When Y substituting for Mo (site 2 of 2) in beta′-MoO3 [P21/c] (1 in 8) is calculated with DFT (PBEsol) (remark: doubtful), the total magnetization of the cell is 3 μ_B.
We ran PET-OMat-S (machine-learned potential) on AuInSn [F-43m] and found that its average volume per atom is 25.6 Å³/atom.
When TaNb5Ga2N2 [Amm2] is calculated with PET-OMat-S (machine-learned potential), the polycrystalline shear modulus in the Voigt-Reuss-Hill approximation is 79.53 GPa, the Hill Young's modulus EH is 209.3 GPa, the ω_max(Γ) of the simulation cell is 592.9 cm^-1, the enthalpy of mixing ΔH_mix from the Cmcm end members Ta3GaN and Nb3GaN is -4.054 meV per atom, the Hill-averaged Poisson ratio is 0.316 and the polycrystalline P-wave velocity is 5.702 km s⁻¹.
We ran DFT (r2SCAN) on Zr2TaNb3N2 [Imma] and found that its calculated energy band gap is 0.00 eV.
We ran DFT (r2SCAN) on a (0001) slab of Ir3Al4 [R-3m] (slab thickness = 6.7 Å) and found that its electronic DOS in a window of about ±0.2 eV centered on the Fermi energy is 0.399 states/eV per atom.
When delafossite CuGaO2 [R-3m] is calculated with DFT (PBEsol), the average volume per atom is 10.9 Å³/atom. Measurements on it find a volume of 11.32 Å³/atom (diffraction).
When B2Si2Ge2AsP [P-4] is calculated with WC (remark: doubtful: the gap is so narrow that the bands may be crossed or inverted), the calculated energy band gap is 0.08 eV.
When Ca2PtCuAl4 [Pm] is calculated with DFT (PBEsol), the electronic DOS in a window of about ±0.4 eV centered on the Fermi energy is 0.392 states/eV per atom.
When a (100)-oriented film of Ta8Pd (about 10 Å thick, with niobium in place of the outermost tantalum) is calculated with DFT (r2SCAN), the electronic DOS in a window of about ±0.2 eV centered on the Fermi energy is 1.044 states/eV per atom.
We ran OFR2 on a Ta_Zr center in ScZrP2 [R-3m] (substitution level 1/7) and found that its electronic DOS in a window of about ±0.4 eV centered on the Fermi energy is 0.385 states/eV per atom.
When a (101) slab of MoCr8 [I4/mmm] (slab thickness = 10.8 Å) is calculated with DFT (LDA), the vacuum work function is 3.86 eV.
When a Sn_In center in Np2Ni2In [P4/mbm] (substitution level 1/6) is calculated with hybrid DFT (HSE06) (remark: not the ground state; doubtful: it includes the strain energy of another functional's geometry), the ΔE_sub is -0.94 eV.
We ran DFT (PBEsol) on a (0001) slab of WNi3 [P63/mmc] (slab thickness = 6.3 Å) and found that its electronic DOS in a window of about ±0.2 eV centered on the Fermi energy is 0.698 states/eV per atom.
We ran DD-RSH-CAM on a La_Hf center in Hf2TiGeO8 [P2/m] (substitution level 1/4) and found that its calculated largest spacing between adjacent energy levels near the Fermi level is 5.378 eV, its calculated E_LUMO − E_HOMO is 5.378 eV, its total magnetization of the cell is 1 μ_B and its highest spin magnetic moment among all atomic sites is 0.912 μ_B.
When a Ta_Hf center in CdI2-type HfTe2 (substitution level 1/9) is calculated with r²SCAN+D3(BJ), the electronic DOS in a window of about ±0.4 eV centered on the Fermi energy is 0.282 states/eV per atom.
We ran DFT (r2SCAN) on a neutral V_As center (site 1 of 3) in Ta2Nb4As3P3 [Imm2] (48-atom supercell, elemental reference states) and found that its E_f is 4.10 eV.